Simulation summary

Calculations on tetragonal Ag2Pd5Te [I4mm] with DFT (PBEsol) yield a volume of 16.0 Å³ per atom.
With PET-OMat-S (machine-learned potential), we obtain for cubic CrBaSe3 [Pm-3m] (remark: not the ground state) a volume of 25.4 Å³ per atom.
Calculations on rhombohedral Ag6AsPO8 [R3] (-4.5% biaxial strain in the (10-10) plane) with DFT (PBEsol) yield a volume of 13.4 Å³ per atom.
Calculations on ZrPtS3Se [Cm] with rev-vdW-DF2 yield a volume of 20.7 Å³ per atom.
Calculations on monoclinic Bi3SbV4O16 [P2] (+1.6% biaxial strain in the (100) plane) with PET-OMat-S (machine-learned potential) yield a volume of 14.1 Å³ per atom.
With LAK, we obtain for orthorhombic GaInNa2S4 [Amm2] a volume of 25.0 Å³ per atom.
Calculations on rhombohedral SnSb3 [R-3m] with SevenNet-0 (machine-learned potential) yield a volume of 32.0 Å³ per atom.
With hybrid DFT (HSE06), we obtain for monoclinic Ti2P2O9 [P21/c] (+0.8% uniaxial strain along [010]) a volume of 15.6 Å³ per atom. As measured, unstrained Ti2P2O9 (P-1) has a volume of 14.88 Å³/atom (diffraction).
With r2SCAN+D3(BJ), we obtain for trigonal GaIn7Se5S3 [P3m1] (at 1.5 GPa) a volume of 26.5 Å³ per atom.
Calculations on TiNi3 [Pmmn] with DFT (r2SCAN) yield a volume of 11.5 Å³ per atom. Experiment gives TiNi3 (P63/mmc) a volume of 11.67 Å³/atom (diffraction).
With PET-OMat-S (machine-learned potential), we obtain for Zr2IrNi [Amm2] a volume of 17.8 Å³ per atom.
Calculations on cubic CuAu3 [Pm-3m] with DFT (r2SCAN) yield a volume of 16.2 Å³ per atom. Measurements on CuAu3 (Pm-3m) find a volume of 17.07 Å³/atom (diffraction).
Calculations on TaTiCo2 [P4/mmm] (-1.5% uniaxial strain along [001]) with EAM (force field) yield a volume of 14.1 Å³ per atom.
With DFT (PBEsol), we obtain for tetragonal InPdAu2 [I4/mmm] a volume of 17.1 Å³ per atom.
With r2SCAN+rVV10, we obtain for monoclinic C5H8F4N2O [C2/c] (+0.75% biaxial strain in the (001) plane) a volume of 8.5 Å³ per atom. Measurements on unstrained C5H8F4N2O (C2/c) find a volume of 9.04 Å³/atom (93 K, diffraction).
With MACE-MPA-0 (machine-learned potential), we obtain for orthorhombic Hf4CO [Cmmm] a volume of 15.8 Å³ per atom.
With MACE-MPA-0 (machine-learned potential), we obtain for tetragonal Mn2YBaO6 [P4/mmm] a volume of 12.0 Å³ per atom. Measurements on Mn2YBaO6 (P2) find a volume of 11.58 Å³/atom (diffraction).
With MS-PBEl, we obtain for tetragonal In8Cu2AuAg [I4/mmm] a volume of 22.2 Å³ per atom.
With MACE-MPA-0 (machine-learned potential), we obtain for rhombohedral CuCs5As2 [R-3m] a volume of 40.1 Å³ per atom.
With DFT-LDA, we obtain for FeAu2In [Pmmm] a volume of 16.0 Å³ per atom.
With r2SCAN+rVV10, we obtain for hexagonal WS2 [P-6m2] (at 4.5 GPa) a volume of 18.3 Å³ per atom. As measured, WS2 (R3m) at ambient pressure has a volume of 17.74 Å³/atom (diffraction).
Calculations on trigonal Zn2Mg4Ba3Sb6 [P31m] (-2.4% uniaxial strain along [11-20]) with hybrid DFT (HSE06) yield a volume of 30.9 Å³ per atom.
Calculations on rutile SnO2 (-3% biaxial strain in the (100) plane) with AM05 yield a volume of 12.0 Å³ per atom. As measured, unstrained SnO2 (P42/mnm) has a volume of 11.97 Å³/atom (diffraction).
With DFT (PBEsol), we obtain for vacancy-ordered double perovskite Rb2SeBr6 a volume of 31.9 Å³ per atom.
With hybrid DFT (HSE06), we obtain for tetragonal Pd8Ir [I4/mmm] a volume of 14.8 Å³ per atom.
Calculations on V2Sn3Se10 [C2/m] with rVV10 yield a volume of 24.8 Å³ per atom.
Calculations on orthorhombic SnAuScS4 [Imma] with hybrid DFT (HSE06) yield a volume of 21.9 Å³ per atom.
Calculations on KYIn2Cl6 [R3] (R3 order with 100% unlike pairs) with DFT (r2SCAN) yield a volume of 32.5 Å³ per atom.
Calculations on monoclinic NiMn2PdPt2Co2 [C2/m] with PET-OMat-S (machine-learned potential) yield a volume of 13.2 Å³ per atom.
Calculations on triclinic C14H14N4O6 [P-1] (-2.4% uniaxial strain along [010]) with r2SCAN+D3(BJ) yield a volume of 8.6 Å³ per atom. When unstrained C14H14N4O6 (P-1) is measured, the volume is 9.58 Å³/atom (150 K, diffraction).
Calculations on PbIn2Se2Te2 [I-4m2] with DFT (r2SCAN) yield a volume of 31.3 Å³ per atom.
Calculations on rhombohedral YMg2AsO6 [R3] (R3 order with 23% unlike pairs) with hybrid DFT (HSE06) yield a volume of 10.6 Å³ per atom.